{"compound": "rhombohedral BaTiO3", "system": "+0.8% biaxial strain parallel to (0001)", "method": "HSE06", "computed min. direct gap [eV]": 4.585, "experiment": "unstrained BaTiO3 (tetragonal, P4mm): smallest direct gap 3.05 eV (single crystal, 298 K, from k^2 extrapolation, optical absorption edge)"}
{"compound": "Cs2SnCl6", "space_group": "Fm-3m", "method": "GW (G₀W₀@PBE)", "computed min. direct gap [eV]": 4.909, "experiment": "optical gap 4.39 eV (powder, UV-vis absorption edge)"}
{"compound": "ordered SnSe0.75Te0.25", "space_group": "Pm", "method": "LDA", "computed min. direct gap [eV]": 0.667}
{"compound": "TlPbClI2", "space_group": "P4/mmm", "method": "GW (G₀W₀@PBE)", "computed min. direct gap [eV]": 1.894}
{"compound": "MoSeTe", "space_group": "P-3m1", "method": "HSE06@PBE", "computed min. direct gap [eV]": 1.721}
{"compound": "In2Ga2SSe3", "space_group": "P3m1", "system": "-2% uniaxial strain along [11-20]", "method": "PBEsol", "computed min. direct gap [eV]": 0.464}
{"compound": "ordered Ga0.5Al1.5O3", "space_group": "R-3", "system": "-1% biaxial strain parallel to (0001)", "method": "PBEsol", "computed min. direct gap [eV]": 4.702, "experiment": "Ga0.5Al1.5O3 (alloy, R-3c): band gap 7.88 eV (film, XPS energy-loss onset)"}
{"compound": "GeO", "space_group": "P4/nmm", "system": "at a pressure of 0.5 GPa", "method": "LDA (VWN)", "computed min. direct gap [eV]": 1.716}
{"compound": "ZnSiO3", "space_group": "R32", "system": "+3.6% uniaxial strain along [0001]", "method": "HSE06@PBE", "computed min. direct gap [eV]": 5.018}
{"compound": "SiC", "space_group": "P-6m2", "system": "uniaxially strained by -2% along [1-100]", "method": "GFN1-xTB (tight binding)", "remark": "doubtful: this method may have relaxed the cell to another structure than the given one", "computed min. direct gap [eV]": 2.184, "experiment": "unstrained SiC (cubic, F-43m): smallest direct gap 6.0 eV (300 K)"}
{"compound": "NaInCl4", "space_group": "R-3m", "method": "PBE", "computed min. direct gap [eV]": 2.437}
{"compound": "ordered InTe0.5Se0.25S0.25", "space_group": "Cm", "system": "-2.25% biaxial strain in (100), no Poisson relaxation", "method": "HSE06@PBE", "computed min. direct gap [eV]": 0.970}
{"compound": "Sc2O3", "space_group": "R3m", "system": "uniaxially strained by +2.4% along [11-20]", "method": "r2SCAN", "computed min. direct gap [eV]": 3.988, "experiment": "unstrained Sc2O3 (Ia-3): band gap 6.0 eV (approximate)"}
{"compound": "Ba3BPO7", "space_group": "P63mc", "system": "+1.5% uniaxial strain along [0001]", "method": "HSE06@PBE", "computed min. direct gap [eV]": 5.080}
{"compound": "GeS", "space_group": "R3m", "system": "-1.5% biaxial strain parallel to (0001)", "method": "GW (G₀W₀@PBE)", "remark": "doubtful: the gap is so narrow that the bands may be crossed or inverted", "computed min. direct gap [eV]": 0.329, "experiment": "unstrained GeS (Pnma): smallest direct gap 1.59 eV (single crystal, 295 K, photoreflectance)"}
{"compound": "β-InSe", "space_group": "P63/mmc", "method": "PBE0", "computed min. direct gap [eV]": 1.691, "experiment": "band gap 1.34 eV (12 K, photoluminescence)"}
{"compound": "Cs2Sn2Cl3Br3", "space_group": "P4mm", "system": "+0.8% uniaxial strain along [100]", "method": "HSE06@PBE", "computed min. direct gap [eV]": 1.107, "experiment": "unstrained CsSnCl1.5Br1.5 (alloy, Pm-3m): band gap 2.26 eV (diffuse reflectance)"}
{"compound": "LaYAl2O6", "space_group": "I-42m", "system": "-3% biaxial strain parallel to (001)", "method": "r2SCAN", "computed min. direct gap [eV]": 3.870}
{"compound": "3R-MoSSe", "method": "PBE0@PBE", "computed min. direct gap [eV]": 2.848}
{"compound": "ordered PbS0.25Se0.5Te0.25", "space_group": "R3m", "system": "+0.5% biaxial strain parallel to (0001)", "method": "PBE", "computed min. direct gap [eV]": 0.574}
{"compound": "Ge2Si3", "space_group": "Cm", "system": "-1% biaxial strain in the (010) plane", "method": "LDA", "computed min. direct gap [eV]": 0.773}
{"compound": "C5SiN8", "space_group": "I-4", "method": "PBE0@PBE", "computed min. direct gap [eV]": 5.549}
{"compound": "Cd2HgS2Se", "space_group": "Cm", "method": "LDA", "computed min. direct gap [eV]": 0.179}
{"compound": "ScGe2SbTe5", "space_group": "P3m1", "method": "HSEsol", "computed min. direct gap [eV]": 0.663}